Simulation summary

We ran a photodiode's simulation (drift-diffusion, with HSE06's gap and AMSET on r2SCAN's bands) on orthorhombic GeS in No. 62 and found that its photodiode bandwidth is 5.14 GHz, its bandwidth-efficiency product is 5.14 GHz, its saturation current density is 498.2 A/cm² and its quantum efficiency at 355 nm is 100 %.

We ran r2SCAN on Zr₄Re₂N in No. 227 and found that its volume is 17 Å³ per atom.

When Gd₃Ga₅O₁₂ garnet is calculated with r2SCAN (remark: without LO-TO splitting), the top optical phonon is 734 cm⁻¹. In experiments on Gd3Ga5O12 (Ia-3d), the highest zone-centre phonon is 740.4 cm⁻¹ (295 K, Raman).

When wurtzite ZnO in No. 186 is calculated with HSE06, the calculated band gap is 2.5 eV. Measurements on it find a band gap of 3.37 eV (wurtzite, bulk).

When rock-salt MgS in Fm-3m is calculated with DD-r2SCANH, the calculated band gap is 4.7 eV.

When the (100) surface of ZnGa5O8 in F-43m is calculated with r2SCAN (remark: perhaps lowered by a distortion), the surface energy is 0.5 J/m².

We ran PBEsol on SmCo2Ge2 in I4/mmm and found that its energy of formation is -0.7 eV per atom.

We ran HSE06 on perovskite CaSnO₃ and found that its calculated least direct gap is 4.33 eV, its density is 5.57 g/cm³ and its energy above competing phases is -9 meV/atom. Experiment gives it a density of 5.572 g/cm³ (perovskite type, X-ray cell volume).